Compound; Symmetry; experiment; Method; V/N [Å^3/atom]
cubic CsAg3Te3; Pm-3n, #223; -; r2SCAN meta-GGA; 33.9
tetragonal ordered FeGa0.2Al0.8; P4/mmm, #123; -; r2SCAN meta-GGA; 12.8
monoclinic La3Pd7Ge4; C2/m, #12; -; r2SCAN meta-GGA; 19.2
hexagonal HfSn2; P6222, #180; -; r2SCAN meta-GGA; 22.2
tetragonal Mn2Pd5Cu; I4/mmm, #139; -; r2SCAN meta-GGA; 14.4
Gd2S3-type Sc2O3; Pnma; Sc2O3 (Ia-3): volume = 11.89 Å³/atom (296 K, diffraction); r2SCAN meta-GGA; 10.3
CdGe2I6; P-31m; -; r2SCAN+rVV10; 35.7
monoclinic Ta6Nb5; C2/m, #12; -; r2SCAN+rVV10; 17.9
monoclinic Ni2ZrGe; P21/c, #14; -; r2SCAN meta-GGA; 14.3
chalcopyrite ZnGeP2; I-42d; volume = 20.05 Å³/atom (diffraction); r2SCANh; 19.9
monoclinic CuAuTe2Se2; P2/c, #13; -; r2SCAN+rVV10; 24.1
trigonal Ga2As2Te5; P-3m1, #164; -; r2SCAN+rVV10; 26.9